r2SCAN+rVV10 run on Sb4S5Cl2 in #62 finished: average volume per atom = 25.9 Å³ per atom [experimental value: volume 25.54 Å³/atom (diffraction)]
r2SCAN+rVV10 run on NaMgAs in #129 finished: E_form = -0.78 eV per atom
HSE06 run on wulfenite (PbMoO4) in #88 finished: theoretical minimum direct band gap = 3.88 eV
r2SCAN+DMFT at 600 K with U = 5 eV run on Li2RuO3 in C2/m, u: 5.0, double counting: following, bands: r2scan, kelvin: 600 finished: relative DMFT spectral weight of the magnetic ions at the poorer gap edge (taken as 0 for no gap or a gap set by a wide band) = 0.00 %